Simulation summary

We ran GW (G0W0 from PBEsol) on H2SeO3 in P1 and found that its theoretical bandgap is 6.76 eV.

When CsSb in F-43m is calculated with HSEsol, the theoretical bandgap is 0.00 eV. Measurements on CsSb (P212121) find a band gap of 0.8 eV.

When rock salt strontium oxide is calculated with HSE06@PBE, the theoretical bandgap is 5.04 eV. Measurements on SrO (Fm-3m) find a band gap of 5.7 eV.

When titanium orthosilicate in Cmmm, No. 65 is calculated with GW (G0W0 from PBE), the theoretical bandgap is 2.87 eV.

When In5AlP6 (indium aluminum phosphide) in Cm, No. 8 (uniaxial strain ε = +3% along [001]) is calculated with PBEsol, the theoretical bandgap is 0.77 eV.

We ran PBE on Pb2TiSnO6 (lead titanium tin oxide) in P4/mmm, No. 123 (under 15 GPa pressure) and found that its theoretical bandgap is 1.82 eV.

We ran PBE on CoIr2NiSi4 (cobalt iridium nickel silicide) in Pm, No. 6 (-1.5% biaxial (001) strain at constant perpendicular cell length) and found that its theoretical bandgap is 0.00 eV.

When Sc2Ge2Te5 in P-3m1, No. 164 (under 4 GPa pressure) is calculated with GLLB-SC, the theoretical bandgap is 0.66 eV.

When SnZrWSe6 in P3m1 (at 2 GPa) is calculated with rev-vdW-DF2, the theoretical bandgap is 0.00 eV.

We ran GLLB-SC on lead fluoride in Fm-3m, No. 225 and found that its theoretical bandgap is 7.24 eV. In the lab, it shows a band gap of 5.0 eV (cubic).

We ran GW (G0W0 from PBE) on WSTe in R3m and found that its theoretical bandgap is 0.80 eV.

When TiGeSi2O8 in P3m1 (at 15 GPa) is calculated with HSEsol, the theoretical bandgap is 6.33 eV.

We ran LDA on Ga4ScAlN6 (gallium scandium aluminum nitride) in Cm, No. 8 (uniaxial strain ε = -3.6% along [001]) and found that its theoretical bandgap is 2.43 eV.

When silver chloride in F-43m, No. 216 (ε = +3% along [110], all other strain components zero) is calculated with GW (G0W0 from PBE), the theoretical bandgap is 2.87 eV. In experiments on unstrained AgCl (Fm-3m), the band gap is 3.0 eV.

When TaNbSb2 (tantalum niobium antimonide) in Imm2, No. 44 is calculated with r2SCAN, the theoretical bandgap is 0.00 eV.

When MgCd2S3 (magnesium cadmium sulfide) in P3m1, No. 156 is calculated with PBEsol, the theoretical bandgap is 1.50 eV.

When Ba2Au2CS in P-6m2, No. 187 (at the lattice parameters of Ba2Ag2CS) is calculated with r2SCAN, the theoretical bandgap is 0.00 eV.

When cubic double perovskite Ba2BiTaO6 (under biaxial strain of +1.6% in the (001) plane) is calculated with r2SCAN, the theoretical bandgap is 3.04 eV. Experimentally, Ba2BiTaO6 (R-3) has a band gap of 3.2 eV (film, 40 nm, optical absorption).

When Na3AgO (sodium silver oxide) in Pm-3m, No. 221 (under biaxial strain of -0.8% in the (001) plane) is calculated with LDA, the theoretical bandgap is 0.23 eV.

When BaSrHf2O6 (barium strontium hafnium oxide) in R3m, No. 160 is calculated with GW (G0W0 from PBEsol), the theoretical bandgap is 5.31 eV.

When ScB2AlN4 in P-42m is calculated with HSE03, the theoretical bandgap is 3.17 eV.

We ran TPSS on Pb3C2Ge in P3m1, No. 156 and found that its theoretical bandgap is 0.00 eV.

When HfTi2WO8 (hafnium titanium tungsten oxide) in Imm2, No. 44 is calculated with r2SCAN, the theoretical bandgap is 0.00 eV.

When intermetallic MnFePtNi in Pmmm, No. 47 (under +6.75% shear between [100] and [010]) is calculated with PBEsol, the theoretical bandgap is 0.00 eV.